DFT results

SnSr2S3F2 (space group Pnma) by hybrid DFT (HSE06) => theoretical E_g (direct) 3.21 eV
TeO2 (space group P21/c) by DFT (r2SCAN) => ε_inf 4.80; vs experimental value: TeO2 (alpha, tetragonal paratellurite, P41212): electronic permittivity 5.38 (single crystal, along c, 300 K, FT-IR reflectance)